Simulation summary

formula, space group, system, theory, remark, result, experimental value
LiMg₂FeO₄, Pmn2₁, -, r2SCAN+U+rVV10, -, volume per atom 11 A^3/atom, -
Sr₃Mg₄Zn₂N₆, C2/m, -, r2SCAN, -, formation energy per atom -0.7 eV atom⁻¹, -
MgTi₂N₃, Immm, spin-orbit: if heavy, "phonons alone in r2SCAN, at 300 K", -, "ρph(300 K) 26.50 micro-ohm cm; electron MFP at 300 K (r²SCAN, incl. SOC correction if any) 5.5 nm", -
ZnBe₂Se₃, R3m, -, r2SCAN+rVV10, -, formation energy per atom -0.9 eV atom⁻¹, -
Tl₂In₄GeSe₈, P4, -, "a learned potential, harmonic, on a structure that the potential relaxed and DFT didn't", -, "lowest zone-center optical phonon frequency (MLIP, imaginary shown as negative) 24 cm^-1; highest Γ-point phonon frequency without LO-TO splitting (machine-learning potential) 244 cm^-1; phonon ω_min over cell-doubling q (ML potential, < 0 if imaginary) 9 cm^-1; imaginary soft-mode frequency from an ML potential (most negative value, 0 if none) 0 cm^-1; highest phonon frequency from a machine-learned interatomic potential 244 cm^-1; first moment of the normalised phonon DOS from a machine-learned potential 116 cm^-1", -
LiBeSb (0001) surface, P6₃mc, -, r2SCAN+rVV10, -, surface formation energy 0.7 J/m², -
FeB (iron monoboride), Pnma, -, PBEsol, -, shear modulus of elasticity 145 GPa; elastic modulus (E) 377 GPa, Young's modulus = 343.23 GPa (293 K)
NaLaTaVO₆, Pc, -, r2SCAN+U, -, largest site-resolved magnetic moment 1.47 μ_B; μ_0M_s 0.00 T; E(lowest non-FM order) − E(FM) -20 meV per magnetic atom, -
Cu₂B₂TeSe₃ (100) surface, P2₁, -, r2SCAN, -, ionization energy 5.0 eV, -
In₂Ga₂SiTe₄, P4̄, -, r2SCAN+rVV10, -, theoretical VBM–CBM gap 1.4 eV, -
Y3AsN4, R3m, -, "HSE06 with spin-orbit coupling where it matters, at 300 K", -, HSE06 density-of-states hole mass mdh 0.59 m0, -
CsGaHf₂O₆ (010) surface, Immm, -, r2SCAN, may be polar, surface formation energy 1.3 J/m², -
PdH (palladium hydride), Pbam, (201)-oriented surface, r2SCAN, -, surface formation energy 0.9 J/m², -
phenakite-type beryllium phosphorus nitride, -, "temperature: 300, grain: 20", r2SCAN, -, "maximum directional lattice thermal conductivity at 300 K from the Boltzmann transport equation with r2SCAN 122.61 W/(m K); isotopically pure average lattice thermal conductivity at 300 K (r2SCAN, BTE) 93.12 W/(m K); τ_4ph⁻¹/τ_tot⁻¹ for heat-carrying modes (r2SCAN-BTE, T = 300 K) 1.4 %; Λ50 at 300 K (phonon BTE, r2SCAN) 436.8 nm; lattice contribution to the thermal conductivity along a at 300 K (Boltzmann transport, r2SCAN functional) 78.21 W/(m K); κL along b at 300 K (r2SCAN, phonon BTE) 78.21 W/(m K)", -
Tb₃ThC₂, R3̄m, -, vdW-DF-cx, -, volume per atom 23 A^3/atom, -
MgCdZn₂As₄, P2₁, -, r2SCAN, -, incompressibility 61 GPa, -
Hf₃TeSe₅, P31m, -, "r2SCAN+rVV10, without spin-orbit coupling, over all directions", -, effective mass of electrons 0.50 m0, -
BiIr₃S₆, P3̄1c, -, r2SCAN, -, theoretical direct band gap 0.90 eV, -
Ta₂Ni₄Al, R3̄m, -, "Meep, on r2SCAN", -, wire-grid polarizer extinction ratio at 365 nm 36.4 dB; wire-grid transmission for the passed polarisation at 365 nm 64 %, -
LiInGa₂, P4/mmm, -, r2SCAN, -, resistivity ρ at 300 K 10 micro-ohm cm, -
rocksalt scandium monosulfide, Fm3̄m, -, anisotropic Eliashberg theory in PBEsol, -, superconducting transition temperature from anisotropic Eliashberg theory 6.7 K, "superconducting temperature = 4.8 K (by specific heat, on a polycrystal)"
HfTaC₂, R3̄m, -, r2SCAN, -, "transport spin polarization (negative if minority spins dominate) 0.00 %; smallest principal value of the plasma frequency tensor 6.31 eV; maximum directional plasma frequency ωp,max 6.66 eV; ρ0λ 10.2 10⁻¹⁶ Ω m²; minimum ρλ over the transport axes 9.5 10⁻¹⁶ Ω m²; resistivity–mean free path product along the least favorable axis 10.6 10⁻¹⁶ Ω m²", -
Zn5Te4Se, P3m1, -, r2SCAN, -, theoretical Kane energy at the minimum direct band gap 0.76 eV, -
orthorhombic strontium zirconate (001) surface, Pnma, -, r2SCAN, -, surface formation energy 1.3 J/m², -
CsMgAlF₆, Imma, -, r2SCAN, -, volume per atom 14 A^3/atom, -
Zn(OH)₂·H₂O, P1, -, HSE06, -, theoretical direct band gap 5.32 eV, -
orpiment (arsenic trisulfide), -, -, DD-r2SCANH with spin-orbit coupling, -, theoretical VBM–CBM gap 3.0 eV, "band gap = 2.7 eV (monoclinic alpha (orpiment), optical absorption)"
LuZnHfN3, P63mc, -, r2SCAN+rVV10, -, volume per atom 12 A^3/atom, -
GdTiNbO₆ (gadolinium titanium niobate), Pna2₁, (210)-oriented surface, r2SCAN, -, surface formation energy 1.0 J/m², -
MgPt, P4/mmm, -, PBEsol, -, incompressibility 138 GPa, -
Be₂PN₃, Cmc2₁, -, evGW0 from r2SCAN, -, Eg^dir (evGW₀) 7.51 eV, -
AgAuSb₂Te₂, Cc, -, r2SCAN+rVV10, -, shear modulus of elasticity 22 GPa; elastic modulus (E) 54 GPa, -